First-principles data

We ran r2SCAN meta-GGA on NdHfGeTaO<sub>8</sub> in #5 and found that its V/N is 11.7 Å³ per atom.
We ran r2SCAN meta-GGA on ScTiO<sub>3</sub> in #62 and found that its V/N is 10.4 Å³ per atom.
When Mn<sub>31</sub>OsN<sub>32</sub> in #221 is calculated with r2SCAN meta-GGA, the V/N is 9.2 Å³ per atom.
When CsCl-type RbH is calculated with r²SCAN+rVV10, the V/N is 22.1 Å³ per atom. In experiments on RbH (Fm-3m), the volume is 27.35 Å³/atom (298 K, diffraction).
When RbCdAs in #129 is calculated with r²SCAN+rVV10, the V/N is 28.8 Å³ per atom.
When Pt<sub>2</sub>AsP<sub>3</sub> in #6 is calculated with r²SCAN+rVV10, the V/N is 16.6 Å³ per atom.
We ran r²SCAN+U+rVV10 on Co<sub>6</sub>Ta<sub>2</sub>Mo<sub>2</sub>O<sub>17</sub> in #155 and found that its V/N is 12.1 Å³ per atom.
We ran r2SCAN meta-GGA on Zr<sub>4</sub>TlC<sub>2</sub> in #194 and found that its V/N is 18.0 Å³ per atom.
We ran r2SCAN meta-GGA on Ag<sub>6</sub>Sn<sub>6</sub>WSb<sub>3</sub>Te<sub>16</sub> in #166 and found that its V/N is 28.6 Å³ per atom.
We ran r2SCAN meta-GGA on LiSn<sub>4</sub>Se<sub>4</sub>S<sub>4</sub> in #216 and found that its V/N is 24.1 Å³ per atom.
When Li<sub>4</sub>C<sub>3</sub> in #12 is calculated with r²SCAN+rVV10, the V/N is 9.7 Å³ per atom.
We ran r²SCAN+rVV10 on In<sub>4</sub>SbP<sub>3</sub> in #121 and found that its V/N is 27.5 Å³ per atom.